hexagonal PdAg3 (P63/mmc); WC; theoretical bandgap: 0.00 eV
Ba2Zn2In (C2/c); HSE06; theoretical bandgap: 0.00 eV
Ge3SiC4 (Pm); LDA; theoretical bandgap: 0.00 eV
trigonal TaIrCuAl5 (P3m1); HSE06; theoretical bandgap: 0.00 eV
orthorhombic indium oxide (Cmc21), -3% isotropic strain within the (001) plane; vdW-DF-cx; theoretical bandgap: 1.32 eV; vs experimental value: unstrained In2O3 (Ia-3): band gap 2.6 eV (298 K, indirect)
In3Al2P2Sb3 (R3m), +1.2% uniaxial strain along [1-100]; r2SCAN; theoretical bandgap: 0.00 eV
hexagonal HfCuSi (P63/mmc); HSE06; theoretical bandgap: 0.00 eV
tetragonal Sc3CoAg2 (P4/mmm), +2.25% isotropic strain within the (001) plane; LAK; theoretical bandgap: 0.00 eV
AlGaSSe2 (Cm), Cm order with 71% unlike pairs; HSE06; theoretical bandgap: 2.85 eV
TaNb6 (I4/mmm), +1.6% biaxial strain in the (001) plane; r²SCAN+rVV10; theoretical bandgap: 0.00 eV
naphthalene (C10H8); DSH; theoretical bandgap: 5.17 eV; vs experimental value: band gap 5.0 eV (lower end of the quoted range of measured gaps)
rhombohedral ordered In0.125Sc0.875N (R-3m); HSE06; theoretical bandgap: 1.20 eV
D022 TaPd3 (I4/mmm), +0.5% isotropic strain within the (110) plane; PBEsol; theoretical bandgap: 0.00 eV
tetragonal Na2InBS4 (I-4); DD-RSH-CAM; theoretical bandgap: 4.25 eV
tetragonal WFeRu6 (P4/mmm), +3.38% shear deformation between [001] and [110]; HSE06 (remark: not the ground state); theoretical bandgap: 0.00 eV
FeMnO3 (P21/m); PBEsol+SOC; theoretical bandgap: 0.00 eV
RuCu3Al5 (I-4m2), +2.4% uniaxial strain along [100]; HSE06; theoretical bandgap: 0.00 eV
orthorhombic silver thiophosphate (Pmn21), uniaxial strain ε = -2.4% along [010]; PBEsol+D3; theoretical bandgap: 1.23 eV; vs experimental value: unstrained Ag3PS4 (Pmn21): band gap 2.43 eV (powder, diffuse reflectance)
Ni8Zn (I4/mmm), -2% uniaxial strain along [110]; PBEsol; theoretical bandgap: 0.00 eV
Y2Pt6Al (C2/m); SG4; theoretical bandgap: 0.00 eV
monoclinic CuAg5As2S8 (C2); r²SCANh; theoretical bandgap: 1.41 eV
monoclinic C14H8N2 (P21), P = 1.5 GPa; HSE06+D3(BJ) (remark: doubtful: the cell isn't fully relaxed); theoretical bandgap: 3.21 eV
monoclinic LaSc6GaN8 (C2/m); PBEsol; theoretical bandgap: 0.00 eV
molybdenum ditelluride, two-dimensional crystal; PBEsol; theoretical bandgap: 0.00 eV
Gd3Pt2AuIn3 (P-62m), on the lattice of La3Pt2AuIn3; HSE06; theoretical bandgap: 0.00 eV
tetragonal VMnGa (I4mm); HSE06; theoretical bandgap: 0.00 eV
Hf4Se3S (C2); r2SCAN; theoretical bandgap: 0.00 eV
Cs2PdO2 (Immm), on the lattice of Rb2PdO2; HSE06; theoretical bandgap: 2.72 eV
Ni3Se4 (Fd-3m), +1.5% biaxial strain in the (001) plane; PBEsol; theoretical bandgap: 0.00 eV; vs experimental value: unstrained Ni3Se4 (C2/m): band gap 0 eV (metallic, no gap)
rhombohedral Mn2NiMoO6 (R3); HSE06 (remark: doubtful); theoretical bandgap: 0.00 eV
trigonal Na2LiTiCl6 (P-3m1); HSE06; theoretical bandgap: 2.63 eV
trigonal PoSbBr (P3m1); rev-vdW-DF2; theoretical bandgap: 0.20 eV